crystal & space group & functional & result & experiment \\
\hline
AgHg2Pd3 & Cmmm & r2SCAN & average net Bader charge per Pd atom -0.10 e; average net Bader charge per Ag atom 0.13 e; average net Bader charge per Hg atom 0.09 e & - \\
N2PoU2 & I4/mmm & r2SCAN & magnetic moment 0.8 μB/atom & - \\
ClNa2O2 & C2/m & r2SCAN & electron effective mass for density of states calculations 4.3 m_0; effective density of states in the conduction band at 300 K 2.2e+20 cm⁻³; E(next same-spin CB) − E(lowest CB) 3.65 eV; energy separation to the opposite-spin conduction band minimum 3.57 eV; effective hole mass 3.6 m_0; hole DOS mass m_dh 3.8 m_0 & - \\
Ti3W & Cmcm & r2SCAN & reflectance at 450 nm 47 %; reflectance at 550 nm 48 %; reflectance at 633 nm 53 %; reflectance at 650 nm 55 % & - \\
Al4GaLa2Zn3 & P-4m2 & r2SCAN & lanthanum electric field gradient (V_zz) 5.08 ×10²¹ V/m²; EFG asymmetry (La) 0.53; magnitude of the La quadrupole coupling constant 25.3 MHz; highest-frequency La NQR line 5.26 MHz; gallium electric field gradient (V_zz) -5.77 ×10²¹ V/m²; EFG asymmetry (Ga) 0.00 & - \\
BaFeLaO4 & Pnma & r2SCAN+U & NN Fe–O separation 1.88 angstrom; NN La–O separation 2.42 angstrom; NN Ba–O separation 2.72 angstrom & - \\
CSnTi2 MAX phase & - & r2SCAN & elastic shear modulus 100 GPa; E 245 GPa; Poisson's coefficient ν 0.22; density ρ 6.32 g/cm3; hydrostatic bulk modulus 146 GPa; universal elastic anisotropy (A_U) 0.00 & shear modulus = 83.9 GPa, Young's modulus = 207.4 GPa, Poisson's ratio = 0.24, density = 6.36 g/cm³, bulk modulus = 152 GPa (211 MAX phase, hexagonal, powder, 300 K, high-pressure synchrotron XRD in DAC) \\
YMoGe3 & P63/mmc & r2SCAN & bulk elastic modulus 123 GPa & - \\